Simulation summary

At the PBEsol level, GeSi2Sn in P-6m2 (under biaxial strain of +2.4% in the (0001) plane) shows a unit-cell edge length a of 4.150 angstrom, a unit-cell parameter c of 13.32 angstrom, a mass density of 4.137 g/cm^3, a mean NN distance of 2.478 angstrom, a shortest bond length from Si to its first coordination sphere of 2.384 angstrom and a d_max from Si to its first coordination shell of 2.595 angstrom.
According to r²SCAN, C4HfNbTa2 in Cm (under biaxial strain of -0.75% in the (001) plane) has a calculated Eg of 0.0 eV.
At the PBEsol level, CoFeNiPd in Pmm2 shows a D(E) averaged from about 0.2 eV below to about 0.2 eV above EF of 1.036 states/eV per atom, a ⟨vF⟩ of 2.717 10⁵ m/s, a spin polarization around the Fermi energy of -70.96 % and a max. atomic spin moment ms of 2.716 μ_B.
According to PBE, antiperovskite Co3NZn (opposite spins on successive (111) layers) has a magnetic moment of 0.0 μB/atom.
According to optB88-vdW, S2Se2VW in P-6m2 has a magnetic moment of 0.1 μB/atom.
According to SevenNet-0 (machine-learned potential), wurtzite aluminum antimonide in P6_3mc (hexagonal wurtzite as starting point) has an energy difference ΔE vs. the rock salt (B1) structure of -174.3 meV per atom.
According to PET-MAD-S 1.6 (machine-learned potential), CuAlSn2P4 in I-4 has a bulk elastic modulus of 71 GPa.
According to optB88-vdW, Ba2O6PbZr in Fm-3m has a ΔHf of -2.9 eV/atom.
According to CHGNet 0.3.0 (machine-learned potential), CuMnRbS2 in I-4m2 has a volume of 22 Å³ per atom.
According to r²SCAN, GaSTeTl in Fmmm (under 1 GPa pressure) has a D(E) averaged from about 0.2 eV below to about 0.2 eV above EF of 0.223 states/eV per atom.
According to CHGNet 0.3.0 (machine-learned potential), Al2GaLuO6 in R3 (under biaxial strain of -1.2% in the (10-10) plane) has a volume of 10 Å³ per atom.
According to LDA, a two-dimensional crystal of calcium chloride (CaCl2) (uniaxially strained in-plane by +3%, normal to a shortest lattice vector) (remark: doubtful) has a mh* (harmonic average over directions) of 3.082 m0.
At the LDA level, AlInO3 in R3 (under biaxial strain of +1.5% in the (0001) plane) shows a CBM effective mass of 0.27 m0.
According to HSE06@PBE, ClCsIK in P4/mmm (under 1 GPa pressure) has a calculated Eg of 5.0 eV.
At the rVV10 level, Ge2Sc2Te5 in P-3m1 shows a unit-cell edge length a of 4.235 angstrom, a unit-cell parameter c of 17.25 angstrom, a mass density of 5.413 g/cm^3, a mean NN distance of 2.957 angstrom, a shortest bond length from Ge to its first coordination sphere of 3.015 angstrom and a d_max from Ge to its first coordination shell of 3.045 angstrom.
At the LDA (VWN) level, FeNiB in Fmmm (+1.5% uniaxial strain along [001]) shows a D(E) averaged from about 0.2 eV below to about 0.2 eV above EF of 0.923 states/eV per atom, a spin polarization around the Fermi energy of -11.80 % and a max. atomic spin moment ms of 1.278 μ_B.
At the rev-vdW-DF2 level, MoSn2Se6 in C2/m (remark: not the ground state) shows a magnetic moment of 0.1 μB/atom.
According to r2SCAN+rVV10, GeHfO7Y2 in Cm (under 7.5 GPa pressure) has a mh* (harmonic average over directions) of 5.116 m0.
At the PBEsol level, BaPPt in P2_13 (uniaxially strained by +1.5% along [111]) shows a volume of 23 Å³ per atom.
According to PBE, HfO8Ti2V in Pmmm (uniaxially strained by +1% along [001]) (remark: doubtful: the average over energy may be far from the value at the Fermi level itself, and can even change the other way) has a D(E) averaged from about 0.4 eV below to about 0.4 eV above EF of 0.250 states/eV per atom.
According to PBEsol, Br3Cl3Cs2GeSn in Pmmm (under biaxial strain of -3% in the (001) plane) has a volume of 31 Å³ per atom.
According to SevenNet-0 (machine-learned potential), magnesium tantalate (MgTa2O6) in Cmmm has a Debye temperature (elastic) of 476.8 K.
In experiments on Re (P63/mmc), the longitudinal speed of sound is 5.3 km/s and the Debye temperature is 430 K (compiled low-temperature limit). In experiments on Re (hcp, P63/mmc), the Poisson's ratio is 0.26 and the transverse speed of sound is 2930 m/s. According to PBE, Re in Fm-3m has a stiffness matrix element C44 of 211.9 GPa, a ν_VRH of 0.292, a polycrystalline longitudinal elastic wave velocity vl of 5.440 km s⁻¹, a speed of sound (shear waves, polycrystal) of 2.947 km s⁻¹ and a Debye temperature (elastic) of 397.2 K.
At the PBEsol level, Hg8S7Se in P3m1 shows a ΔHf of -0.2 eV/atom.